- CH3N3O2S (space group P-1), +1% uniaxial strain along [001]: HSE06+D3 lattice constant a 5.710 Å, lattice constant b 5.891 Å, lattice constant c 7.748 Å, density 1.757 g/cm³, mean distance to the nearest neighbour 1.210 Å, shortest distance from C to its first shell of neighbours 1.088 Å [measured: CH3N3O2S (P-1): a = 5.624, b = 5.95, c = 7.633 Å (single crystal, 120 K, single-crystal X-ray diffraction, on the paper's own axes)]
- Cu3Se2 (space group R32): PBEsol volume 16.2 Å³/atom [measured: Cu3Se2 (P-421m): volume = 17.56 Å³/atom (diffraction)]